In experiments on unstrained ZrCo3B2 (P6/mmm), the volume is 10.39 Å³/atom (diffraction). According to DFT-PBEsol, ZrCo$_3$B$_2$ (P6/mmm, No. 191) (ε_[11$\bar{2}$0] = +1%, uniaxial) has an average volume per atom of 10.1 Å³/atom. According to DFT (LDA), rhombohedral CsGeBr3 (R3m) (+2.25% shear strain between [0001] and [11-20]) has a directionally averaged hole effective mass (harmonic mean) of 0.062 m_e. At the DFT-PBEsol level, Mg$_5$Zn$_2$O$_7$ (R$\bar{3}$m, No. 166) (ε_[11$\bar{2}$0] = -1.5%, uniaxial) shows a calculated E$_g$ of 3.15 eV. According to revPBE+D3(BJ), ordered Mg$_{0.5}$Zn$_{0.5}$O (R$\bar{3}$m, No. 166) ((0001) in-plane biaxial strain of -1%) has an average volume per atom of 9.4 Å³/atom. At the PET-OMAD-S (machine-learned potential) level, In$_2$AlAs$_3$ (P$\bar{3}$m1, No. 164) shows an E$_{form}$ of -0.11 eV/atom. At the DFT (LDA) level, ordered Ge$_{0.5}$Si$_2$Sn$_{0.5}$C$_2$ (P3m1, No. 156) ((11$\bar{2}$0) in-plane biaxial strain of +0.8%) shows an average DOS within approximately ±0.2 eV of the Fermi level of 0.146 states/eV per atom. According to DFT-PBE, Ag$_6$InSn (Pmm2, No. 25) has an average volume per atom of 19.8 Å³/atom. At the WC level, ordered Ga$_{0.5}$Al$_{0.5}$N (P3m1, No. 156) (17% unlike-species pairs, P3m1 ordering) shows a calculated E$_g$ of 2.33 eV. At the DFT-PBEsol level, Co2Ni2PbGe (P3m1) (at 10 GPa) shows an average DOS within approximately ±0.2 eV of the Fermi level of 0.822 states/eV per atom. According to DFT-PBEsol, YbYH$_2$O$_4$ (Pm, No. 6) (cell parameters taken from LaYH$_2$O$_4$) has a CBM effective mass of 0.41 m_e. Measurements on RuSi (P213) find a band gap of 0.31 eV (activated resistivity). According to hybrid DFT (HSE06), FeSi-type RuSi (P2$_1$3, No. 198) (remark: doubtful: the step to a band edge, which was taken from another method's bands, may not hold here) has a calculated E$_g$^dir of 0.695 eV. At the DFT-PBEsol level, HfFeGe (P$\bar{6}$2m, No. 189) shows an average DOS within approximately ±0.2 eV of the Fermi level of 0.569 states/eV per atom. At the PET-MAD-S 1.6 (machine-learned potential) level, ordered Hf$_{0.5}$Zr$_{0.5}$C (P4/mmm, No. 123) (ε_[001] = -3.6%, uniaxial) shows an average volume per atom of 12.5 Å³/atom. At the DFT-PBE level, Ti2SiGe (P2/m) (-1.2% uniaxial strain along [100]) (remark: without LO-TO splitting) shows an ω$_{max}$(Γ) of 340 cm^-1. According to GFN1-xTB (tight binding), Ti$_3$SnO$_8$ (C2/m, No. 12) has a CBM effective mass of 1.12 m_e. At the DFT (r2SCAN) level, InNbO$_3$ (R32, No. 155) (cell parameters taken from InVO$_3$) shows an average DOS within approximately ±0.2 eV of the Fermi level of 0.316 states/eV per atom. Measurements on Li2Si (C2/m) find a density of 1.364 g/cm³. According to DFT-PBEsol, Li$_2$Si (R$\bar{3}$m, No. 166) has an a-axis length of 4.335 Å, a length of lattice vector c of 18.39 Å, a crystallographic density D$_x$ of 1.397 g/cm³, an average nearest-neighbor distance of 2.506 Å, a shortest center-to-vertex distance in the Li coordination polyhedron of 2.605 Å and a longest center-to-vertex distance in the Li coordination polyhedron of 3.167 Å. At the r2SCAN+rVV10 level, TiSiC$_2$ (P$\bar{6}$m2, No. 187) shows an average DOS within approximately ±0.2 eV of the Fermi level of 0.090 states/eV per atom. When La2Al2O6 (R-3c) is measured, the formation enthalpy is -3588 kJ/mol (298 K). At the PBEsol+D3(BJ) level, cubic perovskite LaAlO$_3$ (remark: doubtful: it includes the strain energy of another functional's geometry) shows an E$_{form}$ of -3.47 eV/atom. According to DFT-PBEsol, a nanosheet of MoReSe$_3$S (uniaxial Δa/a$_0$ = +1.2%, with a the shortest lattice vector) has a workfunction of 4.26 eV. According to PBE0, Al$_4$P$_2$BiSb (Pmm2, No. 25) has a calculated E$_g$ of 1.43 eV. At the DFT (LDA) level, ordered AlP$_{0.6}$As$_{0.4}$ (I$\bar{4}$m2, No. 119) (remark: doubtful) shows a CBM effective mass of 0.35 m_e. In experiments on unstrained Sr3AlAs3 (Cmce), the volume is 28.48 Å³/atom (200 K, diffraction). At the PET-OMAD-S (machine-learned potential) level, Sr3AlAs3 (Cmce) (-1.5% uniaxial strain along [100]) shows an average volume per atom of 27.8 Å³/atom. At the revTPSS level, Ti$_3$GeO$_8$ (P3m1, No. 156) ((11$\bar{2}$0) in-plane biaxial strain of +2%) shows a calculated E$_g$^dir of 3.514 eV. According to DFT-PBE, DyMn$_6$Sn$_4$Ge$_2$ (P6/mmm, No. 191) has an a-axis length of 5.344 Å and a length of lattice vector c of 8.714 Å. According to SevenNet-l3i5 (machine-learned potential), a nanosheet of MoVS$_4$ (uniaxial strain ε$_{yy}$ = -1.6%, y in-plane and ⊥ shortest lattice vector) has an energy difference ΔE with respect to the unstrained lattice of 2.186 meV/atom and a uniaxial stress (tension positive) of -1.467 N/m. According to DFT (r2SCAN), Ti$_4$CN$_3$ (Cmmm, No. 65) has an a-axis length of 6.033 Å, a b-axis length of 8.526 Å, a length of lattice vector c of 3.010 Å, a crystallographic density D$_x$ of 5.266 g/cm³ and an average nearest-neighbor distance of 2.121 Å. When Hf0.5Zr0.5O2 (ferroelectric orthorhombic, Pca21) is measured, the static permittivity is 40 (film, 10 nm, C-V measurement). At the DFT-PBE level, HfZrO4 (P-4m2) shows a static dielectric constant of 137.7. According to DFT (r2SCAN), CuGaW$_2$O$_8$ (C2/c, No. 15) (+2% equibiaxial strain in (100), other strain components zero) (remark: doubtful) has a directionally averaged hole effective mass (harmonic mean) of 2.970 m_e. At the DFT-PBE level, ordered Hf$_{0.5}$Ti$_{0.5}$Si (P2$_1$/m, No. 11) shows an average volume per atom of 16.1 Å³/atom. At the rev-vdW-DF2 level, B2NAs (P-3m1) shows a crystallographic density D$_x$ of 4.723 g/cm³, an average nearest-neighbor distance of 1.988 Å, an a-axis length of 2.595 Å, a length of lattice vector c of 6.663 Å and an As-site bond length averaged over the 6 nearest neighbours of 2.595 Å. According to PBE+D3(BJ), NbW₂ReS₈ (P3m1, trigonal) has an a-axis length of 3.200 Å, a length of lattice vector c of 23.77 Å, a crystallographic density D$_x$ of 7.115 g/cm³ and an average nearest-neighbor distance of 2.416 Å.